Q: What does SCAN give for LaLuAl2O6 (P4/mmm)?
A: The computed minimum direct band gap is 4.184 eV.

Q: What does DFT-PBEsol give for Mg4SiGe3P2As6 (P1) (-0.75% uniaxial strain along [001])?
A: The computed minimum direct band gap is 1.105 eV.

Task: estimate the HSE12s result for Ga2Al2NP3 (Cm).
Answer: computed minimum direct band gap 1.184 eV

Q: What does PBE0-1/3+SOC give for SiSb4Se7 (P-3m1) (fixed SiBi4Se7 cell)?
A: The computed minimum direct band gap is 1.183 eV.

Task: estimate the DFT-r2SCAN result for ferrocene (C10H10Fe) (P21/c) (at 1 GPa).
Answer: computed minimum direct band gap 3.070 eV

Q: What does DFT-HSE06 give for PbTiAs2O8 (C2/m) (+3% (010) biaxial strain)?
A: The computed minimum direct band gap is 4.283 eV, the E(ε) − E(0) is 6.713 meV atom⁻¹ and the ⟨σ∥⟩ (tension positive) is 2.742 GPa.

Task: estimate the DFT-r2SCAN result for Cs2LuScTe4 (R-3m).
Answer: computed minimum direct band gap 1.708 eV

Experimentally, unstrained MgTiO3 (R-3) has a band gap of 3.7 eV (298 K).
Task: estimate the DFT-HSE06 result for lithium niobate-type MgTiO3 (+0.75% axial strain in the [1-100] direction).
Answer: computed minimum direct band gap 5.367 eV, harmonic mean of the directional hole effective masses 1.947 m0, E(ε) − E(0) 0.460 meV atom⁻¹ and uniaxial stress (tension positive) 1.931 GPa

Experiment gives unstrained Cs2PtCl6 (Fm-3m) an optical gap of 2.16 eV (powder).
Task: estimate the evGW0@r2SCAN result for vacancy-ordered double perovskite Cs2PtCl6 (under uniaxial strain of +1.6% in the [110] direction, other dimensions fixed).
Answer: computed minimum direct band gap 5.089 eV

Q: What does DFT-PBEsol give for BaPbIn4O8 (Pm)?
A: The computed minimum direct band gap is 2.094 eV.

Task: estimate the r2SCAN+D3(BJ) result for HfPt3S4Se4 (P3m1) (at 1 GPa) (remark: doubtful: the gap is so narrow that the bands may be crossed or inverted).
Answer: computed minimum direct band gap 0.860 eV

Measurements on SrCuSF (P4/nmm) find a band gap of 3.1 eV.
Q: What does CAM-B3LYP give for SrCuSF (P4/nmm)?
A: The computed minimum direct band gap is 5.752 eV.

Task: estimate the LMBJ result for GeC (P3m1) (at 2 GPa).
Answer: computed minimum direct band gap 4.037 eV

Q: What does DFT-r2SCAN give for Sc2VAsO8 (I-4)?
A: The computed minimum direct band gap is 2.975 eV.

Q: What does r2SCAN+rVV10 give for C5H9Cl4Hg2NO2 (P1)?
A: The computed minimum direct band gap is 3.518 eV.

Task: estimate the PBE0 result for SrAg2S2 (I41/amd).
Answer: computed minimum direct band gap 3.750 eV

Task: estimate the HSE06+D3 result for ordered Hf0.25Zr0.75Se3 (Cm) (+3% axial strain in the [010] direction).
Answer: computed minimum direct band gap 1.616 eV, E(ε) − E(0) 7.940 meV atom⁻¹ and uniaxial stress (tension positive) 3.467 GPa

Task: estimate the DFT-HSE06 result for Ca8Te3SeH8 (C2/m).
Answer: computed minimum direct band gap 2.015 eV

Q: What does rVV10 give for C4Te6 (P21/c) (at 4 GPa) (remark: doubtful: the gap is so narrow that the bands may be crossed or inverted)?
A: The computed minimum direct band gap is 0.197 eV.

Task: estimate the DFT-HSE06 result for In3AsS3 (Cm) (-2.25% biaxial strain in the (010) plane, other dimensions held).
Answer: computed minimum direct band gap 1.490 eV, E(ε) − E(0) 6.902 meV atom⁻¹ and ⟨σ∥⟩ (tension positive) -1.753 GPa

Task: estimate the DFT-r2SCAN result for Mg2SnSiAs4 (I-4) (+2% (100) biaxial strain).
Answer: computed minimum direct band gap 1.366 eV

Task: estimate the HSE06+D3 result for SiSe2 (Ibam).
Answer: computed minimum direct band gap 3.237 eV and median optical transition energy E_med 7.543 eV

When unstrained Nb2O5 (orthorhombic, Pbam) is measured, the band gap is 3.5 eV.
Task: estimate the DFT-HSE06 result for N-Nb2O5 (-2.4% (001) biaxial strain).
Answer: computed minimum direct band gap 3.731 eV, E(ε) − E(0) 21.72 meV atom⁻¹ and ⟨σ∥⟩ (tension positive) -10.28 GPa

Q: What does rVV10 give for C10H6Tl2F4N4 (C2/m) (at 2 GPa)?
A: The computed minimum direct band gap is 1.349 eV.